Calculated properties

Crystal & Space group & Case & experiment & Method & Remark & Computed band gap [eV] \\
\hline
ordered InP0.5As0.5 & P-4m2 & shear strain of +1.5% between the [110] and [001] directions & - & PBE & - & 0.00 \\
LaLuO3 (lanthanum lutetium oxide) & P3m1 & - & LaLuO3 (perovskite, Pnma): optical gap 5.6 eV & HSE06 & - & 5.69 \\
GaNbO4 & Cmmm & +0.5% biaxial strain in the (001) plane & - & WC & - & 1.54 \\
TiSnO4 & P-3m1 & - & - & PBE & - & 2.49 \\
ordered Mg0.5Zn0.5Bi2O6 & Pm & (001)-plane biaxial strain: +1.6%, cell clamped out of plane & - & HSE03 & - & 0.73 \\
ordered Sn0.25Si0.75 & P3m1 & ε_[1-100] = +3.6%, uniaxial & - & HSE06 & - & 0.24 \\
ordered Ge0.4Si0.6 & Imm2 & - & - & GFN1-xTB (tight binding) & - & 0.17 \\
WTaO4 & P-42_1m & - & - & LDA & - & 0.00 \\
CaFeOS & Cmc21 & - & CaFeOS (polar hexagonal layered, CaZnOS type, P63mc): band gap 1.43 eV (powder, diffuse reflectance UV-visible spectroscopy) & PBE & - & 0.00 \\
cryolite-type sodium yttrium chloride & - & - & - & PBE0@PBE & - & 7.64 \\
Na3Li3Sb2 & P3m1 & - & - & HSE06@PBE & - & 1.52 \\
Ru2CoSi6 & Immm & with the lattice vectors of CoNi2Si6 & - & LDA & - & 0.00 \\
ordered K0.5Li0.5O4I & R-3m & pressure: 5 GPa & - & GLLB-SC & - & 4.30 \\
SiGe & P-6m2 & - & Si0.5Ge0.5 (alloy, amorphous): optical gap 1.45 eV (film, hydrogenated a-Si,Ge:H, about 50 at.% Ge, glow discharge, Tauc plot) & PBE0 & - & 1.67 \\
B2NP & P3m1 & - & - & PBEsol & doubtful: the gap is so narrow that the bands may be crossed or inverted & 0.11 \\
ordered Hf0.5Zr0.5O2 & Cmmm & - & - & PBE & - & 3.59 \\
Na3Cl2F & I4/mmm & on the lattice of Ag3Cl2F & - & HSE06@PBE & - & 6.48 \\
rock-salt RbH & Fm-3m & - & optical gap 4.91 eV (at an unstated temperature, by optical transmission) & mBJ & - & 5.47 \\
PtZrSe2Te2 & - & two-dimensional crystal & - & HSE06 & - & 0.79 \\
rocksalt caesium bromide & Fm-3m & (001) plane strained biaxially by -1.5% & unstrained CsBr (CsCl type, Pm-3m): band gap 7.3 eV (mostly low-temperature values) & HSE06 & - & 5.46 \\
CoZnCr4O8 & F-43m & - & - & HSE06 & - & 4.19 \\
Ir3Pt2CoFe2 & Pmm2 & (010) plane strained biaxially by -3% & - & PBE & - & 0.00 \\
Mo2NbZrN4 & P2/m & (001) plane strained biaxially by +0.75% & - & rev-vdW-DF2 & - & 0.00 \\
GeSiC2 & P-6m2 & - & - & r2SCAN & - & 0.72 \\
Ni2FePt & Pmmm & with the lattice vectors of MnFeNi2 & - & PBEsol & - & 0.00 \\
orthorhombic ZnGeN2 & Pna21 & +0.5% biaxial strain in the (001) plane & ZnGeN2 (Pna21): band gap 3.4 eV (vapor-liquid-solid grown, photoluminescence) & PBE0@PBE & - & 3.59 \\
NbZrN2 & P3m1 & shear strain of +4.5% between the [11-20] and [1-100] directions & - & LDA & - & 0.00 \\
MnHfGe & P-62m & +1.5% uniaxial deformation along [0001], cell otherwise fixed & - & PBEsol & - & 0.00 \\
SnO & Pmn21 & - & SnO (P4/nmm): band gap 0.7 eV (indirect, optical absorption) & r²SCAN+rVV10 & - & 1.63 \\
CaCrO4 (calcium chromate(VI)) & I4_1/amd & (001) plane strained biaxially by +1.5% & - & mBJ & - & 2.98 \\
InGa5N6 & Cm & +4.5% biaxial strain in the (001) plane, other dimensions held & - & HSE06@PBE & - & 1.82 \\
HfCaO2S & P4/mmm & pressure: 9 GPa & - & AM05 & - & 2.15 \\